Calculated properties

[r2SCAN meta-GGA] UK2O4 (space group #139) (remark: without LO-TO splitting): highest zone-center phonon = 689 cm⁻¹
[r2SCAN meta-GGA] Cu2SrS2 (space group #62) (remark: without LO-TO splitting): highest zone-center phonon = 323 cm⁻¹
[r2SCAN+U] Ca2MgFeC4O12 (space group #2) (remark: without LO-TO splitting): highest zone-center phonon = 1540 cm⁻¹
[r2SCAN+U] pyrochlore Mn2Y2O7 (remark: without LO-TO splitting): highest zone-center phonon = 701 cm⁻¹; vs experiment: highest zone-centre phonon = 591 cm⁻¹ (powder, Raman)